Calculated properties

B11 TiCu (P = 6 GPa) was studied in GGA-PBE, where its product of resistivity and electron mean free path in the ab plane equals 9.491 10⁻¹⁶ Ω m² and its bulk resistivity × MFP, c direction equals 13.81 10⁻¹⁶ Ω m².
Pb2SnSeTe2 (space group Imm2) (-1.6% biaxial strain parallel to (010)) was studied in WC (remark: doubtful: the gap is so narrow that the bands may be crossed or inverted), where its theoretical energy band gap equals 0.12 eV.
Within GGA-PBEsol, Pb5SeTe4 (space group I4/mmm) is found to have a theoretical smallest valence-to-conduction band gap at the same k-point of 0.387 eV.
Si2GeSn (space group P-4m2) (+0.75% biaxial strain parallel to (001)) was studied in GGA-PBE, where its E_strain equals 0.920 meV atom⁻¹ and its average of the two in-plane principal stresses (tension taken as positive) equals 0.847 GPa.
Within PET-MAD-S 1.6 (machine-learned potential), Rb2WTlF6 (space group Fm-3m) is found to have a V/N of 20.0 Å³/atom.
Within GGA-PBEsol, Ba2LaAg5Te6 (space group C2/m) is found to have a ρ of 6.894 g/cc, a mean NN distance of 2.877 Å, a lattice parameter along the a axis of 15.01 Å, a unit-cell edge length b of 4.646 Å, a cell length c of 11.87 Å and a cell angle beta (conventional cell) of 90.71 deg.
YSi2TaO8 (space group I-4m2) (-1% uniaxial strain along [100]) was studied in SevenNet-l3i5 (machine-learned potential), where its V/N equals 11.2 Å³/atom.
Within GGA-PBE, FePO4-II (-2% biaxial strain parallel to (001)) is found to have a longest O–neighbour distance in the first coordination sphere of 1.565 Å and a strain perpendicular to the (001) plane of 1.688 %.
Li2TaNbO6 (space group C2) (uniaxial strain ε = +3% along [001]) was studied in PW91, where its theoretical energy band gap equals 3.86 eV.
Cu2IrGa (space group Fm-3m) (P = 5 GPa) was studied in GGA-PBE, where its theoretical energy band gap equals 0.00 eV.
Within r²SCAN, CuIn3 (space group Pm-3m) (remark: doubtful: it includes the strain energy of another functional's geometry) is found to have a total energy with respect to the C2/m structure of 106.0 meV atom⁻¹.
Within GGA-PBE, In6Se7 (space group P21/m) (uniaxial strain ε = -2% along [100]) is found to have a V/N of 27.0 Å³/atom. Experiment gives unstrained In6Se7 (P21) a volume of 25.55 Å³/atom (diffraction).
Pb3Se2Te (space group P-3m1) (-0.75% biaxial strain parallel to (0001)) was studied in PW91, where its minimum optical phonon frequency ω_min at the Γ point (imaginary modes negative) equals 35.13 1/cm.
NiFe (space group C2/m) (-1.5% biaxial strain parallel to (100)) was studied in GGA-PBE, where its net spin moment equals 1.63 μB/atom. In experiments on unstrained NiFe (alloy, Fm-3m), the saturation moment per atom is 1.64 μB (magnetic induction).
14H-SiC (uniaxial strain ε = -1.6% along [11-20]) was studied in Tersoff (force field), where its E_strain equals 4.096 meV atom⁻¹ and its applied uniaxial stress (σ > 0 for tension) equals -8.141 GPa.
PtPdSi2 (space group Pmn21) (ε_biax = -3% in the (001) plane, all other strains zero) was studied in DFT-LDA, where its mean NN distance equals 2.385 Å, its shortest bond length from Pd to its first coordination sphere equals 2.382 Å and its longest Pd–neighbour distance in the first coordination sphere equals 2.824 Å.
Within GFN1-xTB (tight binding), Ga4NPAs2 (space group Aem2) is found to have a ΔE relative to the I-4 configuration of 3.013 meV atom⁻¹.
In2BiF (space group P4/nmm) (ε_biax = -2.4% in the (001) plane, all other strains zero) was studied in PBE+D3(BJ), where its theoretical energy band gap equals 0.00 eV.
Within GGA-PBEsol, Hf2ZrTiN4 (space group C2/m) (+4.5% shear, axes [001] and [010]) is found to have a theoretical energy band gap of 0.00 eV.
VWO5 (space group I4mm) (P = 7.5 GPa) was studied in r2SCAN+rVV10, where its DOS within ~0.2 eV of EF equals 0.292 states/eV per atom.
Within LAK, WSe3 (space group P4/nmm) is found to have a theoretical energy band gap of 0.00 eV.
Within GFN1-xTB (tight binding), PdNi3Si4 (space group Pm) (+2% uniaxial strain along [001]) (remark: doubtful: it relaxed to a cell whose proportions differ from the given one's by over 8%) is found to have a V/N of 14.5 Å³/atom.
Within PBEsol+D3(BJ), ClF3 (space group Cmc21) is found to have an electron effective mass of 2.92 m_0.
BAlAsSb (space group P3m1) was studied in SevenNet-l3i5 (machine-learned potential), where its minimum optical phonon frequency ω_min at the Γ point (imaginary modes negative) equals 87.95 1/cm.